First-principles data

DFT (PBE) predicts that CsCu₂I₃ [Cmcm] ((010) biaxial strain, ε = +1.5%) has a hole effective mass (harmonic mean over directions) of 1.454 m_e.
PBE+D3(BJ) predicts that Hf₃ZrS₇Se [Cm] (-1.2% uniaxial strain parallel to [010]) has a maximum first-shell bond length around zirconium of 2.673 Å and a strain averaged over the two transverse directions of 0.201 %.
DFT (PBE) gives AlCu [R-3m] a ΔEf of -0.12 eV per atom. Experiment gives AlCu (C2/m) a formation enthalpy of -9.8 kcal/mol (298 K).
DFT (PBEsol) gives a nanosheet of WSSe a unit cell dimension a of 3.208 Å, an avg. NN distance rNN of 2.443 Å and a thickness d from the bottommost to the topmost atom of 3.243 Å.
DFT (PBEsol) gives a nanosheet of ZrPtS₂Se₂ (both in-plane lattice constants changed by +0.75%) (remark: without LO-TO splitting) a maximum zone-center phonon frequency (no LO-TO splitting) of 374 1/cm.
DFT (PBEsol) predicts that hexagonal LiO [P63/mmc] (+1% uniaxial strain along [11-20], other dimensions held) has an εs of 9.2.
PBE+D3(BJ) gives ZrSSe [P3m1] a density of 4.878 g cm⁻³, an avg. NN distance rNN of 2.595 Å, a unit cell dimension a of 3.681 Å, a cell parameter along the c axis of 5.867 Å and a mean distance d_avg of the 6 nearest atoms from the Zr site of 2.618 Å.
PET-MAD-S 1.6 (machine-learned potential) predicts that InGaAlAs3 [Cm] (remark: without LO-TO splitting) has a maximum zone-center phonon frequency (no LO-TO splitting) of 348 1/cm.
rev-vdW-DF2 predicts that WSeTe [P6₃mc] has an effective mass of electrons of 0.46 m_e.
HSE06@PBE gives LaY₃O₆ [R3] ((0001) biaxial strain, ε = +1.2%) a calculated Eg of 5.79 eV.
rigid-ion Morse (force field) predicts that SrZnSi₂O₆ [C2/c] has a wavenumber of the lowest-lying optical phonon at the Brillouin zone centre (negative if imaginary) of 82.17 1/cm.
HSE06@PBE predicts that TaNbO₅ [Cm] has a calculated Eg of 3.97 eV.
DFT (PBE) predicts that CdSO4 [I-4] (remark: doubtful) has a hole effective mass (harmonic mean over directions) of 4.351 m_e.
DFT (LDA) predicts that TmAgGe [P-62m] (-4.5% biaxial strain in the (0001) plane) has a mean atomic volume of 18.3 Å³ per atom.
PBE0@PBE gives a nanosheet of BO₂N (uniaxial strain of -1% in the sheet plane, transverse to the shortest primitive vector) a calculated minimum direct band gap of 3.141 eV.
r2SCAN0 gives PZT 50/50 [I4/m] a calculated minimum direct band gap of 4.715 eV.
DFT (LDA) gives a nanosheet of W₂S₃Se (both in-plane lattice constants changed by +1%) (remark: doubtful) a VBM depth below vacuum of 5.62 eV.
revPBE gives Cu2GePSb [P4mm] (on the lattice of Cu2GePAs) a calculated Eg of 0.00 eV.
DFT (PBE) predicts that Ti₂PtNiSi₄ [Pm] ((010) biaxial strain, ε = +1%) has a mean atomic volume of 14.6 Å³ per atom.
DFT (PBEsol) gives PtPd3Ge2Si2 [Pm] (+1.12% shear strain between [100] and [010]) a DOS within ~0.2 eV of EF of 0.254 states/eV per atom, a strain energy per atom of 0.493 meV atom⁻¹ and a shearing stress of 0.923 GPa.
PBE+D3(BJ) gives HfTiBr₈ [P2] a mean atomic volume of 30.8 Å³ per atom.
rSCAN predicts that PtPdSi [I4̄m2] has a DOS within ~0.2 eV of EF of 0.406 states/eV per atom and a mean Fermi speed of 7.242 10⁵ m/s.
optB88-vdW gives Al₃GaO₆ [R3] a calculated minimum direct band gap of 5.020 eV. When Al3GaO6 (alloy, R-3c) is measured, the band gap is 7.88 eV (film, XPS energy-loss onset).
PBE+D3(BJ) gives Cd₂PI [R3m] ((0001) biaxial strain, ε = -0.75%) a wavenumber of the lowest-lying optical phonon at the Brillouin zone centre (negative if imaginary) of 38.21 1/cm.
DFT (PBEsol) gives Hg₂SSe [P3m1] ((0001) biaxial strain, ε = -2.25%) a calculated Eg of 0.00 eV.
hybrid DFT (HSE06) predicts that GaAl₂As₃ [P3m1] has a calculated minimum direct band gap of 1.805 eV.
MACE-MPA-0 (machine-learned potential) predicts that Ga2AlC2 [I4/mmm] (remark: doubtful: it relaxed to a cell whose proportions differ from the given one's by over 8%) has an elastic stiffness c44 of 3.52 GPa.
rVV10 gives VNiP2S6 [C2] a density of 3.126 g cm⁻³, an avg. NN distance rNN of 2.162 Å, a unit cell dimension a of 5.953 Å, a unit cell dimension b of 10.31 Å, a cell parameter along the c axis of 6.613 Å and an interaxial angle β in the conventional cell of 107.7 °.
DFT (PBEsol) predicts that α-lithium nitride ((0001) biaxial strain, ε = -0.5%) has a strain energy per atom of 0.460 meV atom⁻¹ and a half-trace of the in-plane stress tensor (compression negative) of -0.824 GPa.
optB88-vdW gives MgCd₃SSe₃ [R3m] ([11̄00]–[112̄0] shear strain: +1.8%) a hole effective mass (harmonic mean over directions) of 0.298 m_e.
DFT (PBE) gives CuZn₂InSe₄ [I4̄2m] (under an applied pressure of 1 GPa) a mean atomic volume of 24.0 Å³ per atom.
r2SCAN+D3(BJ) gives Pb₂Si₃C₅ [Cm] a calculated Eg of 1.10 eV.